Computed values

Experimentally, GeSe (Pnma) has a volume of 22.91 Å³/atom (diffraction).
Q: What does LDA give for cubic germanium selenide?
A: The cell volume per atom is 21 A^3/atom.

Task: estimate the r²SCAN result for hexagonal Sr₃SeTe₂ (P6̄m2).
Answer: cell volume per atom 36 A^3/atom

Q: What does PET-OMAD-S (machine-learned potential) give for orthorhombic HfZrNb₃CN₄ (Imm2) (under biaxial strain of -1% in the (001) plane)?
A: The cell volume per atom is 11 A^3/atom.

Measurements on Rb3AuO (Pm-3m) find a volume of 33.29 Å³/atom (diffraction).
Task: estimate the PW91 result for antiperovskite rubidium auride oxide (Pm3̄m).
Answer: cell volume per atom 35 A^3/atom

Task: estimate the PET-OMAD-S (machine-learned potential) result for trigonal ordered Mg₀.₅Zn₀.₅O (P3m1) (P = 16 GPa).
Answer: cell volume per atom 10 A^3/atom

Task: estimate the LAK result for orthorhombic TiVN₂ (Pmm2).
Answer: cell volume per atom 9 A^3/atom

As measured, unstrained Cs3AlF6 (Fm-3m) has a volume of 20.26 Å³/atom (diffraction).
Q: What does r²SCAN give for cubic Cs3AlF6 (Fm-3m) (+2% uniaxial strain along [111])?
A: The cell volume per atom is 20 A^3/atom.

Task: estimate the PBEsol result for half-Heusler VFeSb.
Answer: cell volume per atom 16 A^3/atom